SnSi8C [R3m] was studied in PBEsol, where its near-Fermi-level density of states (DOS, window half-width ≈ 0.2 eV) equals 0.108 states/eV per atom, its Hill shear modulus equals 43.44 GPa, its Hill-averaged Young's modulus equals 112.0 GPa, its elastic tensor component C11 equals 132.9 GPa, its elastic tensor component C12 equals 60.94 GPa and its elastic tensor component C13 equals 53.27 GPa.
indium(I) selenide [P-3m1] was studied in r2SCAN (remark: doubtful: it includes the strain energy of another functional's geometry), where its E_f equals -0.4 eV per atom.
Within HSE06, AlAg6Mg [P4/mmm] (remark: doubtful: it includes the strain energy of another functional's geometry) is found to have an E_f of -0.1 eV per atom.
Within AM05, Zr2Mn6B [Fm-3m] (spins parallel) is found to have a magnetic moment per atom of 1.2 μB/atom.
Within HSE06, Sr3BaO8 [Fmmm] (-3% [001] uniaxial strain, lateral dimensions fixed) is found to have an avg. NN distance r_NN of 1.830 Å, a min. Sr–1NN distance of 2.491 Å and a maximum distance from Sr to its first-shell neighbors of 2.611 Å.
wurtzite manganese telluride (+2% biaxial strain parallel to (10-10), zero out-of-plane strain) was studied in PBEsol (remark: not the ground state), where its magnetic moment per atom equals 2.5 μB/atom.
Within r2SCAN, Sc2GeO5 [C2/c] is found to have a unit-cell parameter a of 10.92 Å, a cell parameter along the b axis of 10.49 Å, a length of lattice vector c of 10.65 Å, a D_calc of 3.968 g/cm^3, an avg. NN distance r_NN of 1.866 Å and an angle between the a and c axes of the conventional cell of 93.47 °.
Within SevenNet-l3i5 (machine-learned potential), CaBNO5 [P3121] is found to have a bulk elastic modulus of 102 GPa.
C11b niobium disilicide [I4/mmm] was studied in r2SCAN, where its unit-cell parameter a equals 3.272 Å, its length of lattice vector c equals 8.201 Å, its D_calc equals 5.640 g/cm^3, its avg. NN distance r_NN equals 2.679 Å, its min. Nb–1NN distance equals 2.695 Å and its maximum distance from Nb to its first-shell neighbors equals 2.718 Å. When NbSi2 (CrSi2 type, P6222) is measured, the density is 5.652 g/cm³ (X-ray).
CrMo2W2C5 [Amm2] was studied in PET-OMat-S (machine-learned potential), where its E_f equals -0.1 eV per atom.
Within PBEsol, TiNb4 [C2/m] is found to have a lowest zone-centre optic mode frequency (negative when imaginary) of 93.11 1/cm.
Within revTPSS, Al2LuYO6 [P-3m1] (+2% [1-100] uniaxial strain, lateral dimensions fixed) is found to have a theoretical band-gap energy of 3.5 eV.
Within SevenNet-0 (machine-learned potential), Ni4Sn3Bi [Cm] is found to have an E_f of -0.2 eV per atom.
Ge3S2Te4 [P3m1] (biaxially strained by -1% in the (0001) plane) was studied in rev-vdW-DF2, where its atomic volume equals 25 Å^3/atom.
Within PBEsol, Ti2RuO6 [P312] (+1.5% biaxial strain parallel to (0001), zero out-of-plane strain) is found to have a near-Fermi-level density of states (DOS, window half-width ≈ 0.2 eV) of 0.399 states/eV per atom, a spin polarization near the Fermi level of -58.84 %, a max. atomic spin moment m_s of 1.213 Bohr magnetons, a strain energy E_s of 7.090 meV atom⁻¹ and an average in-plane stress (tensile positive) of 7.784 GPa.
Within HSE06, MnSiAl2 [I4/mmm] is found to have a theoretical band-gap energy of 0.0 eV.
CsHBr2 [I4/mcm] was studied in WC, where its Hill shear modulus equals 5.45 GPa, its Hill-averaged Young's modulus equals 14.21 GPa, its elastic tensor component C11 equals 18.52 GPa, its elastic tensor component C12 equals 10.94 GPa and its elastic tensor component C13 equals 8.40 GPa.
ThCs2I6 [Fm-3m] was studied in PBEsol, where its bulk elastic modulus equals 10 GPa.
SnIn2Pt4Ca [R-3m] (lattice parameters set to CaAu4In2Sn values) was studied in PBEsol (remark: doubtful), where its near-Fermi-level density of states (DOS, window half-width ≈ 0.2 eV) equals 0.398 states/eV per atom.
Within r2SCAN, Ta2MnPt9 [P4/mmm] is found to have an aggregate shear-wave velocity V_S of 2.425 km/s and a Debye characteristic temperature from elastic data of 323.8 K.
Within r2SCAN, Al2La4O [I4/mmm] is found to have a bulk elastic modulus of 54 GPa.
Within G0W0+BSE, CH3F [P21/c] (at p = 2 GPa) is found to have a lowest direct exciton binding energy of 3.171 eV, an energy of the lowest optically active exciton of 10.38 eV and a refractive index at 589 nm including excitonic effects of 1.456.
A15 Ta3Au [Pm-3n] was studied in PET-OMat-S (machine-learned potential), where its atomic volume equals 18 Å^3/atom. Measurements on it find a volume of 17.78 Å³/atom (diffraction).
Within r2SCAN, PdPt5Ti4 [P4/mmm] is found to have an atomic volume of 15 Å^3/atom.